Calculated properties

Si6Ge3CSn2 in Cm, no. 8, (001) biaxial strain, ε = -0.75% | r2SCAN meta-GGA | length of lattice vector a: 16.87 Å | lattice constant b: 3.868 Å | lattice constant c: 7.850 Å | mass density: 4.231 g/cc | average distance from each atom to its closest neighbor: 2.277 Å | shortest Ge–X distance (X in the first shell): 2.052 Å
BaCaLuAsO6 in P42/mmc, no. 131, (001) biaxial strain, ε = +1% | GGA-PBE | length of lattice vector a: 5.767 Å | lattice constant c: 8.002 Å | mass density: 6.529 g/cc | average distance from each atom to its closest neighbor: 2.099 Å | shortest As–X distance (X in the first shell): 1.854 Å | d_max from As to its first coordination shell: 1.892 Å
yttrium protactinium oxide YPaO4 in I41/amd, no. 141, (001) biaxial strain, ε = +4.5% | r2SCAN meta-GGA | length of lattice vector a: 5.609 Å | lattice constant c: 10.49 Å | mass density: 7.727 g/cc | average distance from each atom to its closest neighbor: 2.346 Å | shortest Pa–X distance (X in the first shell): 2.330 Å | d_max from Pa to its first coordination shell: 2.330 Å
barium strontium hafnium oxide BaSrHf2O6 in P4/mmm, no. 123, (001) biaxial strain, ε = +3% | r2SCAN meta-GGA | length of lattice vector a: 4.258 Å | lattice constant c: 8.161 Å | mass density: 7.607 g/cc | average distance from each atom to its closest neighbor: 2.253 Å | shortest O–X distance (X in the first shell): 2.017 Å | d_max from O to its first coordination shell: 2.129 Å
rubidium vanadium oxide RbV4O8 in Cm, no. 8 | PBE+U | length of lattice vector a: 14.15 Å | lattice constant b: 3.091 Å | lattice constant c: 10.00 Å | β angle of the conventional unit cell: 134.5 °
orthorhombic tridymite (SiO2) in C2221, +2% biaxial strain in the (001) plane | GGA-PBEsol | length of lattice vector a: 5.101 Å | lattice constant b: 9.053 Å | lattice constant c: 8.336 Å | mass density: 2.074 g/cc | average distance from each atom to its closest neighbor: 1.615 Å | shortest O–X distance (X in the first shell): 1.610 Å [experiment: SiO2 (C2221): a = 5.034, b = 8.755, c = 8.212 Å (diffraction, on the paper's own axes); unstrained SiO2 (α-tridymite, C2221): density 2.26 g/cm³]
CdPbTe2 in P4/mmm, at 4 GPa | GGA-PBE | length of lattice vector a: 4.381 Å | lattice constant c: 6.181 Å | mass density: 8.046 g/cc | average distance from each atom to its closest neighbor: 3.091 Å | average Te-site bond length (6 nearest neighbors): 3.095 Å
lanthanum zinc indium arsenide LaZn2InAs in P4/nmm, no. 129 | GGA-PBE | length of lattice vector a: 4.705 Å | lattice constant c: 10.09 Å | mass density: 6.833 g/cc | average distance from each atom to its closest neighbor: 2.765 Å
magnesium lutetium oxide MgLu2O4 in I4/mmm, no. 139, at 3 GPa | DFT-LDA | length of lattice vector a: 3.645 Å | lattice constant c: 11.24 Å | mass density: 9.742 g/cc | average distance from each atom to its closest neighbor: 1.955 Å | shortest O–X distance (X in the first shell): 1.822 Å | d_max from O to its first coordination shell: 2.059 Å
zirconium titanium tin telluride ZrTiSn2Te8 in P2/m, no. 10, (100) biaxial strain, ε = +0.8% | PBE+D3(BJ) | length of lattice vector a: 7.259 Å | lattice constant b: 3.890 Å | lattice constant c: 12.60 Å | mass density: 6.524 g/cc | average distance from each atom to its closest neighbor: 2.846 Å | shortest Ti–X distance (X in the first shell): 2.745 Å
lithium silver chloride Li5AgCl6 in C2/m, no. 12 | DFT-LDA | length of lattice vector a: 18.63 Å | lattice constant b: 3.562 Å | lattice constant c: 6.204 Å | mass density: 3.037 g/cc | average distance from each atom to its closest neighbor: 2.499 Å | β angle of the conventional unit cell: 109.3 °
omega-Zr | r2SCAN meta-GGA | length of lattice vector a: 5.038 Å | lattice constant c: 3.159 Å | mass density: 6.546 g/cc | average distance from each atom to its closest neighbor: 2.992 Å | shortest interatomic distance involving Zr: 2.908 Å [experiment: a = 5.036, c = 3.109 Å (ω (hexagonal), metastable after pressure release), density 6.59 g/cm³ (ω)]
vacancy-ordered double perovskite K2PtBr6 in Fm-3m, no. 225 | GGA-PBE | length of lattice vector a: 10.56 Å | mass density: 4.239 g/cc | average distance from each atom to its closest neighbor: 2.775 Å [experiment: a = 10.38 Å (K2PtCl6 type (J1_1)), density 4.66 g/cm³ (297 K)]
MnP-type PdGe | r2SCAN meta-GGA | length of lattice vector a: 5.753 Å | lattice constant b: 3.578 Å | lattice constant c: 6.276 Å | mass density: 9.205 g/cc | average distance from each atom to its closest neighbor: 2.493 Å [experiment: a = 5.782, b = 3.481, c = 6.259 Å (diffraction, on the paper's own axes)]
BePr3PSe4 in P-43m, no. 215 | GGA-PBEsol | length of lattice vector a: 6.196 Å | mass density: 5.435 g/cc | average distance from each atom to its closest neighbor: 2.514 Å
LiBi in P4/mmm | GGA-PBEsol | length of lattice vector a: 3.332 Å | lattice constant c: 4.141 Å | mass density: 7.800 g/cc | average distance from each atom to its closest neighbor: 3.136 Å | shortest Li–X distance (X in the first shell): 3.136 Å | d_max from Li to its first coordination shell: 3.332 Å [experiment: a = 3.361, c = 4.24 Å (α, L1_0), density 7.43 g/cm³ (tetragonal, X-ray)]
Ni-Ag-Sn compound Ni3Ag3Sn2 in Pmm2, no. 25 | GGA-PBE | length of lattice vector a: 4.456 Å | lattice constant b: 5.682 Å | lattice constant c: 5.121 Å | mass density: 9.440 g/cc | average distance from each atom to its closest neighbor: 2.688 Å | shortest Ni–X distance (X in the first shell): 2.628 Å
Si2GeSn in R3m, no. 160 | GGA-PBEsol | length of lattice vector a: 4.081 Å | lattice constant c: 20.03 Å | mass density: 4.266 g/cc | average distance from each atom to its closest neighbor: 2.452 Å
platinum germanide Pt2Ge3 in Pnma, no. 62, uniaxial strain ε = +0.8% along [001] | r2SCAN meta-GGA | length of lattice vector a: 16.35 Å | lattice constant b: 3.452 Å | lattice constant c: 6.255 Å | mass density: 11.44 g/cc | average distance from each atom to its closest neighbor: 2.505 Å | shortest Ge–X distance (X in the first shell): 2.495 Å
Ag-In-Sn compound AgInSn in P3m1, no. 156 | GGA-PBE | length of lattice vector a: 3.384 Å | lattice constant c: 7.266 Å | mass density: 7.869 g/cc | average distance from each atom to its closest neighbor: 2.995 Å
yttrium scandium indium nitride YSc2InN4 in I4/mmm, no. 139 | GGA-PBE | length of lattice vector a: 4.687 Å | lattice constant c: 9.297 Å | mass density: 5.686 g/cc | average distance from each atom to its closest neighbor: 2.324 Å | shortest Y–X distance (X in the first shell): 2.324 Å | d_max from Y to its first coordination shell: 2.343 Å
cubic Ca3PCl3 | GGA-PBEsol | length of lattice vector a: 5.626 Å | mass density: 2.402 g/cc | average distance from each atom to its closest neighbor: 2.813 Å [experiment: a = 5.683 Å (diffraction)]
scandium indium nitride ScInN2 in P4/mmm, no. 123, uniaxial strain ε = +1.2% along [110] | GGA-PBE | length of lattice vector a: 3.261 Å | lattice constant c: 4.629 Å | mass density: 6.334 g/cc | average distance from each atom to its closest neighbor: 2.289 Å | shortest N–X distance (X in the first shell): 2.289 Å | d_max from N to its first coordination shell: 2.323 Å
GeSiO4 in P-421m, no. 113, (001) biaxial strain, ε = +2.4% | GGA-PBEsol | length of lattice vector a: 4.408 Å | lattice constant c: 5.511 Å | mass density: 5.107 g/cc | average distance from each atom to its closest neighbor: 1.790 Å | shortest Ge–X distance (X in the first shell): 1.872 Å | d_max from Ge to its first coordination shell: 1.949 Å
GaAl2P2As in Cm, +1% biaxial strain in the (001) plane | GGA-PBE | length of lattice vector a: 20.66 Å | lattice constant b: 3.977 Å | lattice constant c: 6.445 Å | mass density: 3.267 g/cc | average distance from each atom to its closest neighbor: 2.411 Å | shortest Ga–X distance (X in the first shell): 2.396 Å
Fe-Ag-Cd compound FeAg12Cd3 in Pmm2, no. 25 | GGA-PBE | length of lattice vector a: 4.830 Å | lattice constant b: 11.88 Å | lattice constant c: 5.043 Å
Co6Pd in C2/m, +1.2% biaxial strain in the (001) plane | GGA-PBEsol | length of lattice vector a: 8.005 Å | lattice constant b: 3.576 Å | lattice constant c: 5.516 Å | mass density: 9.760 g/cc | average distance from each atom to its closest neighbor: 2.412 Å | shortest Pd–X distance (X in the first shell): 2.531 Å
SnSiO4 in C2, no. 5, (010) biaxial strain, ε = -1.2% | GGA-PBE | length of lattice vector a: 9.033 Å | lattice constant b: 5.301 Å | lattice constant c: 9.065 Å | mass density: 3.227 g/cc | average distance from each atom to its closest neighbor: 1.767 Å | shortest Si–X distance (X in the first shell): 1.624 Å
VNiSi in F-43m | GGA-PBEsol | length of lattice vector a: 5.432 Å | mass density: 5.708 g/cc | average distance from each atom to its closest neighbor: 2.352 Å
PbSnSTe in Pmm2, no. 25, (001) biaxial strain, ε = -1.5% | r2SCAN meta-GGA | length of lattice vector a: 4.247 Å | lattice constant b: 6.115 Å | lattice constant c: 4.749 Å | mass density: 6.538 g/cc | average distance from each atom to its closest neighbor: 2.897 Å | shortest Pb–X distance (X in the first shell): 3.074 Å
Pb4SeSTe2 in P4/mmm, no. 123 | r2SCAN meta-GGA | length of lattice vector a: 6.329 Å | lattice constant c: 6.335 Å | mass density: 7.819 g/cc | average distance from each atom to its closest neighbor: 3.165 Å | shortest S–X distance (X in the first shell): 3.165 Å | d_max from S to its first coordination shell: 3.168 Å
rubidium manganese vanadium oxide RbMn2VO7 in P2/c, no. 13 | PBE+U | length of lattice vector a: 7.915 Å | lattice constant b: 5.056 Å | lattice constant c: 7.102 Å | β angle of the conventional unit cell: 102.6 °